According to RPBE, GeSiS4 (I-4) (+3.6% uniaxial strain along [110]) has a calculated E_gap of 2.43 eV.
At the HSE06 level, Mg2Sb2Yb (#164) ((0001)-plane biaxial strain: +1.5%) (remark: 4f levels left out) shows a calculated E_gap of 0.99 eV.
As measured, MgN2Sn (alloy, Fm-3m) at ambient pressure has a band gap of 2.3 eV. According to PBE, MgN2Sn (#156) (P = 16 GPa) has a calculated E_gap of 0.00 eV.
At the PBEsol level, N8Si5Zr (#6) ((100)-plane biaxial strain: -2.4%) shows a calculated E_gap of 2.44 eV.
According to HSE06@PBE, S3SeW2 (#31) has a calculated E_gap of 1.43 eV.
In experiments on AlLaO3 (phase not stated), the band gap is 5.8 eV. According to GW (G0W0 from PBE), AlLaO3 (#156) has a calculated E_gap of 3.54 eV.
According to PBE, O5SbV (#38) has a calculated E_gap of 0.32 eV.
According to GLLB-SC, BiKO6SrTi (#216) has a calculated E_gap of 2.06 eV.
Measurements on S2Sn (P-3m1) find a band gap of 2.1 eV (n-type). According to revTPSS, S2Sn (#227) (under uniaxial strain of -1% in the [110] direction) has a calculated E_gap of 1.22 eV.
At the HSE06@PBE level, hexagonal Na3P (P63/mmc) shows a calculated E_gap of 1.15 eV.
According to r²SCAN, NbW2CN2 (Cm) (+1.5% biaxial strain in the (001) plane, other dimensions held) has a calculated E_gap of 0.00 eV.
According to PBEsol, SnSi4Ge5 (R3m) (-1.5% biaxial strain in the (0001) plane) has a calculated E_gap of 0.00 eV.
Experiment gives LaO3Sc (Pnma) at ambient pressure a band gap of 6.0 eV (onset of optical conductivity). According to revPBE, LaO3Sc (#156) (P = 2 GPa) has a calculated E_gap of 3.61 eV.
According to PBE, C10Si8SnTi (#160) has a calculated E_gap of 0.00 eV.
According to PBE, GeHfN8Si3Sn (#6) (P = 6 GPa) has a calculated E_gap of 2.03 eV.
According to PBE0@PBE, BBaF10P (#189) has a calculated E_gap of 10.50 eV.